Within HSE06, BeB144O23 [#8] is found to have a theoretical band gap of 1.61 eV. Mg3TeO6 [#146] was studied in r²SCAN, where its shear modulus equals 88 GPa and its Young's modulus equals 220 GPa. Within HSE06, CdSb2O6 [#62] is found to have a theoretical least direct gap of 3.14 eV and a theoretical band gap with spin-orbit coupling of 3.07 eV. As measured, CdSb2O6 (P-31m) has a band gap of 3.48 eV (powder, diffuse reflectance). a Sr2Cu2Al(231) slab [#71] was studied in r²SCAN, where its work function equals 2.70 eV.